Formula, Symmetry, System, Method, Remark, Result, experiment
Cu8In7GaSe8S8, C2, -, HSEsol, -, calculated band gap 1.1 eV, -
Ta-Mn-Ni compound TaMn3Ni12, Im-3m, -, DFT (r2SCAN), -, shear modulus 100 GPa; Young's modulus 257 GPa, -
Ta3Ge (tantalum germanide), P42/n, interstitial C (C_i), DFT (r2SCAN), -, binding energy of one added C atom 0.04 eV; volume that one added C atom takes up 5.2 Å³; change of the cell's net moment with one C atom added 0.00 μB, -
Ca7ZnF16 (calcium zinc fluoride), Fm-3m, (331) surface, DFT (r2SCAN), -, surface energy 0.6 J/m², -
BaCuSi (barium copper silicide), P63/mmc, -, DFT (r2SCAN), -, shear modulus 23 GPa; Young's modulus 61 GPa, -
InSbSe3, Pnma, -, HSE06+D3, -, calculated least direct gap 1.69 eV; calculated band gap with spin-orbit coupling 1.42 eV; density 6.16 g/cm³; energy above competing phases -12 meV/atom, "band gap = 0.92 eV (optical measurement); InSbSe3 (α, orthorhombic): density = 6.16 g/cm³"
Ba4Pt3O9 (barium platinum oxide), P1, -, hybrid DFT (HSE06), -, calculated band gap 3.5 eV, -
Lu2HgO4 (lutetium mercury oxide), C2/m, -, "r2SCAN, averaged at 300 K, over all directions", -, mean hole mass 3.50 mₑ, -
Ca-Ti-Bi compound CaTi3Bi4, Fmmm, -, DFT (r2SCAN), -, magnetic moment 0.0 μB per atom, -
Ba3Ru2O9 (barium ruthenium oxide), R-3m, (01-18) surface, DFT (r2SCAN), -, surface energy 0.5 J/m², -
Na2ZnPtO4 (sodium zinc platinum oxide), P2/c, -, hybrid DFT (HSE06), -, formation energy -1.3 eV per atom, -
Mg2CdO3, P-3m1, -, DD-RSH-CAM with spin-orbit coupling, -, calculated excess of the least direct gap over the band gap by DD-RSH-CAM 0.19 eV, -
DyNi4P3 (dysprosium nickel phosphide), P4/mmm, (102) surface, "PET-MAD, on structures that it relaxed and DFT didn't", "on (102), nearest to Ni", "energy of CH4's fragments side by side by a learned potential, which relaxed the structures 0.84 eV", -
TaNbO4, C2/m, interstitial Co, "the study of a defect (r2SCAN, against HSE06's band edges)", -, "defect's formation energy in mid-gap, under the growth that favours it 3.10 eV; interstitial's formation energy in mid-gap, from its element 3.10 eV", -
Ba-Mg compound Ba2Mg7, R-3m, (10-10) surface, DFT (r2SCAN), -, surface energy 0.6 J/m², -
Sr3Al2O6 (tristrontium aluminate), I4/mmm, -, r2SCAN+rVV10, -, density 4.88 g/cm³; energy above competing phases 26 meV/atom; cohesive energy 6.00 eV/atom, -
Y6Bi17VO36 (yttrium bismuth vanadium oxide), P1, (120) surface, DFT (r2SCAN), -, surface energy 0.5 J/m², -
Bi8MoAs7S24, P1, -, HSEsol, -, volume 23 Å³ per atom, -
Ba2Si3O8 (dibarium trisilicate), P21, -, "PBEsol ΔSCF, scaled to measurement", -, estimated energy of Ce³⁺'s lowest 4f-5d absorption 3.93 eV, -
NaPd6Zn2, P42/mnm, -, DFT (r2SCAN), -, magnetic moment 0.0 μB per atom, -
TlCu15Zn8Ge8S32, P-4, (111) surface, DFT (r2SCAN), may be polar, surface energy 0.5 J/m², -
Hf-Mo-Al compound HfMoAl, Imma, (211) surface, DFT (r2SCAN), -, surface energy 2.2 J/m², -
Zr3Fe4Si4 (zirconium iron silicide), Immm, spin-paired calculation, DFT (r2SCAN), -, density 6.54 g/cm³; cohesive energy 5.46 eV/atom; states at Fermi level 0.838 per eV per atom, -
LaPO, P21/m, (11-1) surface, DFT (r2SCAN), -, surface energy 0.6 J/m², -